- Ti8PtAg3 (P4/mmm): r²SCAN E_f -0.21 eV per atom
- hexagonal La2RhPdP2 (P-6m2): r²SCAN E_f -1.42 eV per atom
- VMn2NiP2 (Pmc21): r²SCAN E_f -0.68 eV per atom
- SrRuZn3 (Pm-3m): r²SCAN E_f -0.13 eV per atom
- C12H12N2O4 (P-1): r2SCAN+rVV10 E_f -0.35 eV per atom
- cubic YMg2 (Fd-3m): r²SCAN E_f -0.11 eV per atom [experimental value: YMg2 (P63/mmc): formation enthalpy = -36.01 kJ/mol (calorimetry)]
- tetragonal yttrium molybdate (P-421m): r²SCAN E_f -2.72 eV per atom
- rhombohedral Ta2CSb2 (R-3m): r2SCAN+rVV10 E_f -0.34 eV per atom